Crystal & Symmetry & Theory & Result & lab value \\
\hline
Al₃YB₂ & P6/mmm, no. 191 & PBEsol & volume 13.7 Å³/atom & - \\
γ-TeO₂ & - & HSE06 & calculated least direct gap 4.57 eV; density 5.37 g/cm³; energy above competing phases 6 meV/atom & TeO2 (alpha-TeO2 (paratellurite), P41212): smallest direct gap = 3.79 eV (powder, diffuse reflectance spectroscopy); TeO2 (paratellurite, P41212): density = 6 g/cm³ (293 K) \\
Sr₂CO₆Se & P2₁/m, no. 11 & r²SCAN & density 4.22 g/cm³; energy above competing phases 22 meV/atom; cohesive energy 5.31 eV/atom & - \\
Cs3NbO4 & I-42m & HSE06 & calculated band gap 4.87 eV & - \\